{"compound": "trigonal Pb2SiGe3", "space_group": "P3m1", "system": "at the lattice parameters of Sn2SiGe3", "method": "r2SCAN+rVV10", "average DOS within approximately ±0.2 eV of the Fermi level [states/eV per atom]": 0.090}
{"compound": "β-Sc", "method": "PBE", "average DOS within approximately ±0.2 eV of the Fermi level [states/eV per atom]": 2.572, "Fermi-surface average of vF [10⁵ m/s]": 2.261, "G_VRH [GPa]": 9.97, "VRH Young's modulus [GPa]": 28.15, "elastic tensor component C11 [GPa]": 53.70, "elastic tensor component C12 [GPa]": 53.20, "experiment": "Sc (P63/mmc): shear modulus = 29.1 GPa (CRC handbook value), Young's modulus = 74.4 GPa (CRC handbook value)"}
{"compound": "rhombohedral Mo2N", "space_group": "R-3m", "method": "LAK", "average DOS within approximately ±0.2 eV of the Fermi level [states/eV per atom]": 0.526, "Fermi-surface average of vF [10⁵ m/s]": 3.970}
{"compound": "C54 TiGe2", "space_group": "Fddd", "system": "-0.75% biaxial strain in the (001) plane", "method": "LDA", "average DOS within approximately ±0.2 eV of the Fermi level [states/eV per atom]": 0.375}
{"compound": "orthorhombic CoFe2", "space_group": "Fmmm", "system": "-3% (001) biaxial strain", "method": "PBE", "remark": "doubtful", "average DOS within approximately ±0.2 eV of the Fermi level [states/eV per atom]": 0.674}
{"compound": "monoclinic Ta2MoVC4", "space_group": "C2/m", "system": "+2% equibiaxial strain in (001), other strain components zero", "method": "PBEsol", "average DOS within approximately ±0.2 eV of the Fermi level [states/eV per atom]": 0.414, "energy difference ΔE with respect to the unstrained lattice [meV atom⁻¹]": 18.64, "mean in-plane stress σ∥ (positive = tensile) [GPa]": 14.73}
{"compound": "Au", "space_group": "Fm-3m", "system": "+1.6% uniaxial strain along [001], other dimensions held", "method": "r2SCAN+D3(BJ)", "average DOS within approximately ±0.2 eV of the Fermi level [states/eV per atom]": 0.271, "Fermi-surface average of vF [10⁵ m/s]": 14.27, "energy difference ΔE with respect to the unstrained lattice [meV atom⁻¹]": 2.307, "longitudinal stress in uniaxial tension (+) or compression (−) [GPa]": 2.754}
{"compound": "orthorhombic FeCoAs2", "space_group": "Pmn21", "method": "PBEsol", "remark": "doubtful", "average DOS within approximately ±0.2 eV of the Fermi level [states/eV per atom]": 0.357}
{"compound": "tetragonal La2CoHfO6", "space_group": "P4/mmm", "method": "RPBE", "average DOS within approximately ±0.2 eV of the Fermi level [states/eV per atom]": 0.193, "spin polarisation of the electronic states near the Fermi level [%]": -19.40}
{"compound": "orthorhombic B4N3Sb", "space_group": "Pmm2", "method": "vdW-DF-cx", "average DOS within approximately ±0.2 eV of the Fermi level [states/eV per atom]": 0.292}
{"compound": "L12 MgAg3", "system": "+1.5% equibiaxial strain in (001), other strain components zero", "method": "WC", "average DOS within approximately ±0.2 eV of the Fermi level [states/eV per atom]": 0.289, "Fermi-surface average of vF [10⁵ m/s]": 12.50}
{"compound": "tetragonal KYNb2O6", "space_group": "P4/mmm", "method": "TPSS", "average DOS within approximately ±0.2 eV of the Fermi level [states/eV per atom]": 0.304}